strontium hafnate in Cmcm, #63 was studied in HSE06@PBE, where its computed band gap Eg equals 5.7 eV. Measurements on SrHfO3 (cubic perovskite, Pm-3m) find a band gap of 6.1 eV.
Bi2MnFeO6 in R3, #146 was studied in DFT (LDA), where its computed band gap Eg equals 0.0 eV.
CoNiSi2 in Pmn21 (-1% biaxial strain in the (001) plane) was studied in DFT-PBEsol, where its computed band gap Eg equals 0.0 eV.
aluminum orthophosphate in I-4, #82 was studied in HSE06@PBE, where its computed band gap Eg equals 7.6 eV. When AlPO4 (phase not stated) is measured, the optical gap is 8.1 eV.
Within HSE06@PBE, α-gallium orthophosphate in P3_121, #152 (+1.2% biaxial strain parallel to (0001)) is found to have a computed band gap Eg of 6.8 eV. Measurements on unstrained GaPO4 (P3121) find a band gap of 7.1 eV.
Sb4Al2P3As3 in P3m1 (at 3 GPa) was studied in RPBE+D3(BJ), where its computed band gap Eg equals 0.0 eV.
L21 NbFe2Al (+1.5% biaxial strain parallel to (001)) was studied in HSEsol (remark: doubtful: the step to a band edge, which was taken from another method's bands, may not hold here), where its computed band gap Eg equals 1.6 eV.
Within HSE06@PBE, a freestanding sheet of WMoTe4 (in-plane strain: +0.8%, biaxial) (remark: doubtful: the k-points may have missed a band edge, or a crossing of bands) is found to have a computed band gap Eg of 1.4 eV.
Within DFT-PBE, AuCuIn in Cmcm is found to have a computed band gap Eg of 0.0 eV.
ScTaO4 in Pnc2 (+0.8% uniaxial strain along [001]) was studied in DFT-r2SCAN, where its computed band gap Eg equals 4.2 eV.
Within DFT-PBEsol, MoOsHgZn in P4mm, #99 (8 GPa) is found to have a computed band gap Eg of 0.0 eV.
NbMoS4 in P-6m2, #187 (0.5 GPa) was studied in optB88-vdW, where its computed band gap Eg equals 0.0 eV.